Simulation summary

We ran r2SCAN meta-GGA on zinc blende MgS and found that its average volume per atom is 23 A^3/atom. As measured, MgS (Fm-3m) has a volume of 17.61 Å³/atom (diffraction). When Fe4IrPtSi2 (P-4m2) is calculated with r2SCAN meta-GGA, the average volume per atom is 12 A^3/atom. When GdH3 (P63/mmc) is calculated with r2SCAN meta-GGA, the average volume per atom is 10 A^3/atom. When GdH3 (P-3c1) is measured, the volume is 10.13 Å³/atom (diffraction). We ran GGA-PBE on La3Ni2Zn6 (Immm) and found that its average volume per atom is 20 A^3/atom. When K₃Cu₃AlF₁₂ (R3̄m, no. 166) is calculated with r2SCAN+rVV10, the average volume per atom is 13 A^3/atom. We ran r2SCAN meta-GGA on ordered Hf₀.₅Ti₀.₅N (P4/nmm, no. 129) and found that its average volume per atom is 11 A^3/atom. When V₃CoB₂ (Pmm2, no. 25) is calculated with r2SCAN meta-GGA, the average volume per atom is 10 A^3/atom. We ran r2SCAN meta-GGA on Nb₂MnB₆ (P6/mmm, no. 191) and found that its average volume per atom is 9 A^3/atom. We ran GGA-PBE on Li2BrCl (P-4m2) and found that its average volume per atom is 23 A^3/atom. When Tl₂SnTe₂ (R3̄m, no. 166) is calculated with r2SCAN+rVV10, the average volume per atom is 33 A^3/atom. We ran r2SCAN meta-GGA on YCo₂Al₅ (Immm, no. 71) and found that its average volume per atom is 16 A^3/atom. When EuRhSi (P4/nmm, no. 129) is calculated with r2SCAN meta-GGA, the average volume per atom is 20 A^3/atom.